DFT-HSE06 predicts that ordered CaMnGe₀.₁₂₅Si₀.₈₇₅O₄ (Cm, No. 8) has a cell volume per atom of 12.9 A^3/atom.
r2SCANh gives Cu₂InBS₄ (I4̄, No. 82) a cell volume per atom of 17.5 A^3/atom.
DFT-r2SCAN gives LaAgAs₂ (Pbcm, No. 57) a cell volume per atom of 23.0 A^3/atom.
DFT-HSE06 predicts that α-sodium monouranate has a cell volume per atom of 14.0 A^3/atom. As measured, Na2UO4 (Pccn) has a volume of 14.49 Å³/atom (diffraction).
r2SCAN+rVV10 predicts that Hf₂TiC₂ (Fddd, No. 70) has a cell volume per atom of 13.9 A^3/atom.
r2SCAN+rVV10 predicts that C40 chromium disilicide (P6₂22, No. 180) has a cell volume per atom of 11.5 A^3/atom. In experiments on CrSi2 (P6222), the volume is 12.02 Å³/atom (diffraction).
DFT-r2SCAN predicts that Li2SrSiS4 (I-42m) has a cell volume per atom of 20.5 A^3/atom.
r2SCAN+U predicts that Ni₁₅CoSi₈O₃₂ (C2/m, No. 12) has a cell volume per atom of 9.4 A^3/atom.